Simulation summary

According to PET-OMat-S (machine-learned potential), tetragonal Pd3RhFe4 in P4/mmm (remark: without LO-TO splitting) has a highest phonon wavenumber at q = 0 (without LO–TO splitting) of 240 cm⁻¹.
According to SevenNet-0 (machine-learned potential), orthorhombic NiNb2O6 (nickel niobate) in Cmmm (remark: not the ground state; without LO-TO splitting) has a highest phonon wavenumber at q = 0 (without LO–TO splitting) of 782 cm⁻¹. Measurements on NiNb2O6 (columbite, orthorhombic, Pbcn) find a highest zone-centre phonon of 882 cm⁻¹ (powder, 300 K, micro-Raman).
At the r²SCAN level, CaCu2Al in R-3m (remark: without LO-TO splitting) shows a highest phonon wavenumber at q = 0 (without LO–TO splitting) of 341 cm⁻¹.
According to PET-OMat-S (machine-learned potential), monoclinic Mo2Ti4ZrHfC6 in Pm (remark: without LO-TO splitting) has a highest phonon wavenumber at q = 0 (without LO–TO splitting) of 667 cm⁻¹.